Calculated properties

With DFT (PBEsol), we obtain for NbHfCN in #160 a volume of 11 Å³/atom.
Calculations on SiSSe in #156 with DFT-LDA yield a mean electronic relative permittivity of 8.991 and a long-wavelength refractive index (mean over directions) of 2.999.
With DFT (PBE), we obtain for Zn2AuGe2 in #37 an energy of formation of 0.1 eV/atom.
With DFT (PBEsol), we obtain for 6H-SiC in P63mc a volume of 10 Å³/atom. Experimentally, SiC (P63mc) has a volume of 10.36 Å³/atom (6-layer polytype, diffraction).